Calculated properties

crystal & symmetry & system & method & remark & result & measured \\
\hline
Cr₅Si (112̄0) surface & P3̄m1, trigonal & - & DFT-r2SCAN & - & E_surf 2.3 J m⁻² & - \\
ThPd₂Ge₂ & I4/mmm, tetragonal & - & DFT-r2SCAN & - & net magnetization 0.0 μB/atom & - \\
Sb₃SeS₃ & P1̄, triclinic & - & r2SCAN+D4 & - & density 4.56 g cm⁻³; energy above the convex hull of competing phases 94 meV/atom; DOS(E_F) 0.15 per eV per atom & - \\
MgBeSn₂P₄ (103) surface & I4̄, tetragonal & - & r2SCAN+rVV10 & may be polar & E_surf 1.0 J m⁻² & - \\
Al₂SiTe & P4̄m2, tetragonal & - & G₀W₀@r2SCAN & - & computed G0W0 band gap 1.16 eV & - \\
Ba₆Ir & Pnma, orthorhombic & - & DFT-r2SCAN & - & average volume per atom 59 Å³/atom & - \\
In₇AlAs₈ & F4̄3m, cubic & - & r2SCAN+rVV10 & - & average volume per atom 27 Å³/atom & - \\
Pb₃ZrTi₂O₉ & Pmm2, orthorhombic & - & DFT-r2SCAN & - & formation enthalpy -2.6 eV atom⁻¹ & - \\
Be₂GeSiN₄ & I4̄, tetragonal & In_Ge defect & the study of a defect (r2SCAN, against HSE06's band edges, with one trapped carrier's self-interaction removed) & - & energy of formation of the defect with the Fermi energy at the gap centre, in the growth limit that favours it 2.60 eV & - \\
Y₂Pt₇Al₁₂ & P6̄, hexagonal & - & DFT-r2SCAN & - & net magnetization 0.0 μB/atom & - \\
PtGa & P4/mmm, tetragonal & - & DFT-r2SCAN & - & formation enthalpy -0.5 eV atom⁻¹ & PtGa (P213): formation enthalpy -114.6 kJ/mol (298 K, direct synthesis calorimetry) \\
VO₂(M) & - & - & r2SCAN+U & - & bulk modulus B 197 GPa & bulk modulus 194 GPa (monoclinic M1, single crystal, 300 K, single-crystal XRD equation of state) \\
Cu8In4Al4PTe15 & P1 & - & DFT-r2SCAN & - & computed band gap E_g 0.0 eV & - \\
Cd₄Te₃Se (010) surface & Pmm2, orthorhombic & - & HSE06, as a correction to r2SCAN+rVV10 & - & ionization potential from the HSE06 hybrid functional 5.76 eV; EA (HSE06) 4.37 eV & - \\
V3W2O12 & Pbcn & - & DFT-r2SCAN & - & density 4.39 g cm⁻³; energy above the convex hull of competing phases 66 meV/atom; atomization energy per atom 6.19 eV atom⁻¹ & - \\
TaAl₂ & Pnma, orthorhombic & - & DFT-r2SCAN & - & bulk modulus B 150 GPa & - \\